In the lab, SiC (cubic, F-43m) at ambient pressure shows a smallest direct gap of 6.0 eV (300 K). When 4H-carborundum (under an applied pressure of 10 GPa) is calculated with PBEsol, the calculated smallest direct gap is 3.279 eV.

We ran PBEsol on BaCuF4 [Cmc2_1, no. 36] ([100] axis strained by +2%, remaining dimensions unchanged) and found that its mean distance to the nearest neighbour is 2.099 Å, its shortest distance from Cu to its first shell of neighbours is 1.919 Å and its longest distance from Cu to its first shell of neighbours is 2.229 Å.

We ran PET-MAD-S 1.6 (machine-learned potential) on a sheet of tungsten(IV) selenide (constrained to the PtSe2 lattice) and found that its lowest optical phonon at the zone centre (negative if imaginary) is 151.4 cm⁻¹.

When Ti2PdZn [P4/mmm, no. 123] (+1% biaxial strain parallel to (001)) is calculated with PBEsol, the calculated band gap is 0.00 eV.

We ran r2SCAN on TiRu3Al6 [Amm2] (+2% biaxial strain in the (010) plane) and found that its lattice constant a is 4.441 Å, its lattice constant b is 4.296 Å, its lattice constant c is 15.16 Å, its density is 5.889 g/cm³, its mean distance to the nearest neighbour is 2.567 Å and its shortest distance from Ti to its first shell of neighbours is 2.657 Å.

We ran PBEsol on CaCdGe [P-62m] and found that its volume is 22.4 Å³/atom.

When TiTa [P3m1, no. 156] (under an applied pressure of 1.5 GPa) is calculated with PET-OMat-S (machine-learned potential), the volume is 17.9 Å³/atom.

When HfSnO4 [P-4m2, no. 115] is calculated with GW (G₀W₀@PBE), the calculated band gap is 2.91 eV.

When ZrNbGe2 [Immm] is calculated with MACE-MPA-0 (machine-learned potential), the volume is 18.0 Å³/atom.

When CeNi2Si2 (I4/mmm) is measured, a = 4.036, c = 9.576 Å (polycrystal, Guinier powder X-ray diffraction). We ran PBEsol on CeNi2Si2 [I4/mmm, no. 139] and found that its density is 6.940 g/cm³, its mean distance to the nearest neighbour is 2.456 Å, its lattice constant a is 3.991 Å, its lattice constant c is 9.422 Å and its mean distance from the Si site to its 5 nearest neighbours is 2.325 Å.

When CsRbAgAsCl6 [F-43m] is calculated with r2SCAN, the density is 3.656 g/cm³, the mean distance to the nearest neighbour is 2.754 Å, the lattice constant a is 10.37 Å and the mean distance from the As site to its 6 nearest neighbours is 2.504 Å.

In the lab, unstrained Ag (Fm-3m) shows a volume of 16.87 Å³/atom (diffraction). When elemental silver [R-3m, no. 166] (-3% axial strain in the [1-100] direction) is calculated with EAM (force field), the volume is 17.0 Å³/atom.

We ran LDA on AlGaP2 [P-4m2] and found that its volume is 19.9 Å³/atom.

When cubic strontium nickel molybdate is calculated with PBEsol, the lattice constant a is 7.814 Å, the density is 5.930 g/cm³, the mean distance to the nearest neighbour is 2.089 Å, the shortest distance from Ni to its first shell of neighbours is 1.996 Å and the longest distance from Ni to its first shell of neighbours is 1.996 Å.

Measurements on WS2 (P63/mmc) find a smallest direct gap of 1.97 eV (roughly, as the A exciton's energy, at an unstated temperature, by spectroscopic ellipsometry, on exfoliated multilayer flakes). When 2H-WS2 [P63/mmc] is calculated with LDA, the calculated smallest direct gap is 1.776 eV.

We ran PBEsol on indium metal [Pm-3m, no. 221] and found that its density of states within about 0.2 eV of the Fermi level is 0.524 states/eV per atom, its mean Fermi velocity is 13.56 10⁵ m/s, its elastic constant C11 is 96.30 GPa, its elastic constant C12 is 14.02 GPa and its elastic constant C44 is -5.91 GPa.